Simulation summary

crystal, space group, functional, volume [Å³/atom], experiment
cubic ScBiO3, Pm-3m, N12, 13, ScBiO3 (C2): volume = 13.73 Å³/atom (diffraction)
orthorhombic Pb2Cd2S3Te, Amm2, r2SCAN meta-GGA, 31, -